orthorhombic ordered W0.25Mo0.75Ru3 (Pmm2), -3% [001] uniaxial strain | GGA-PBEsol | longest W–neighbour distance in the first coordination sphere: 2.752 angstrom | mean ε_trans: 0.866 %
InGaAlN3 (P3m1) | PET-MAD-S 1.6 (machine-learned potential) | C44: 71.84 GPa
orthorhombic LiZr2NiIn (Cmmm), (001) biaxial strain, ε = -0.5% | GGA-PBE | mean atomic volume: 18.4 A^3/atom
trigonal S (sulphur) (P3121) | r2SCAN meta-GGA | calculated energy band gap: 2.36 eV [expt.: S (native sulfur, Fddd): band gap 2.6 eV (approximate)]
Pb2HfZrO6 (P4/mmm) | GGA-PBEsol | mean atomic volume: 14.1 A^3/atom
rhombohedral BaZnF4 (barium zinc fluoride) (R-3m) | GGA-PBE | formation enthalpy: -2.88 eV atom⁻¹
tetragonal ordered InP0.5As0.5 (P-4m2), +0.75% [001] uniaxial strain | PET-OMat-S (machine-learned potential) | mean atomic volume: 28.1 A^3/atom
Cs2CdPbH6 (Fm-3m) | PET-MAD-S 1.6 (machine-learned potential) | lowest Γ-point phonon frequency excluding acoustic modes (imaginary reported as negative): 67.82 cm^-1
tetragonal CuZrWO6 (P42nm), (110) biaxial strain, ε = +1% | GGA-PBEsol | unit cell dimension a: 4.773 angstrom | unit-cell parameter c: 9.199 angstrom | crystallographic density Dx: 6.888 g/cc | avg. NN distance rNN: 1.953 angstrom | distance from oxygen to the closest atom in its first coordination shell: 1.893 angstrom | longest O–neighbour distance in the first coordination sphere: 2.133 angstrom
tetragonal NiAl3 (nickel trialuminide) (I4/mmm) | MACE-MPA-0 (machine-learned potential) | formation enthalpy: -0.22 eV atom⁻¹ [expt.: NiAl3 (ε, Pnma): formation enthalpy -150.7 kJ/mol, or -0.3905 eV/atom]
monoclinic MgZn2 (C2/c) | GGA-PBE | mean density of states in a window of roughly ±0.2 eV centred on EF: 0.254 states/eV per atom | E − E(P63/mmc): 82.88 meV per atom
tetragonal TiSiC2 (P-4m2) | GGA-PBEsol (remark: without LO-TO splitting) | maximum zone-center phonon frequency (no LO-TO splitting): 760 cm^-1
2H-SiC (P63mc) | GFN1-xTB (tight binding) | mean atomic volume: 11.3 A^3/atom [expt.: volume 10.34 Å³/atom (diffraction)]
orthorhombic MgCd2Zn3O6 (C222) | GGA-PBE | lowest Γ-point phonon frequency excluding acoustic modes (imaginary reported as negative): 77.57 cm^-1
orthorhombic MgCd2ZnS4 (Pmmm), under an applied pressure of 9 GPa | r2SCAN meta-GGA | mean atomic volume: 17.2 A^3/atom
rhombohedral ordered Mg0.5Zn0.5Te (R3m), under an applied pressure of 1.5 GPa | HSE06@PBE | calculated Eg^dir: 2.331 eV
orthorhombic Rb2Pd3S4 (Fddd) | PET-MAD-S 1.6 (machine-learned potential) | mean atomic volume: 25.0 A^3/atom
rhombohedral ordered AlSe0.5S0.5 (R3m) | DFT-LDA | C13: 11.34 GPa | C33: 35.27 GPa | C44: 8.51 GPa
tetragonal ordered AlP0.5As0.5 (P-4m2) | GGA-PBE | crystallographic density Dx: 2.996 g/cc | avg. NN distance rNN: 2.418 angstrom | unit cell dimension a: 3.972 angstrom | unit-cell parameter c: 5.616 angstrom | average Al-site bond length (4 nearest neighbors): 2.433 angstrom
Cu3PS4 (P21) | WC | calculated energy band gap: 0.00 eV
triclinic Hf2N2O (P-1) | r2SCAN meta-GGA | crystallographic density Dx: 10.70 g/cc | avg. NN distance rNN: 2.053 angstrom | unit cell dimension a: 5.445 angstrom | lattice parameter b: 5.780 angstrom | unit-cell parameter c: 7.942 angstrom
rhombohedral SrSc2SnO6 (R32) | r2SCAN meta-GGA | calculated Eg^dir: 2.024 eV
tetragonal BaHfS3 (barium hafnium sulfide) (I4/mcm) | GGA-PBE | calculated Eg^dir: 1.300 eV
Mg2AsBr (R3m) | HSE06 hybrid DFT | calculated energy band gap: 0.85 eV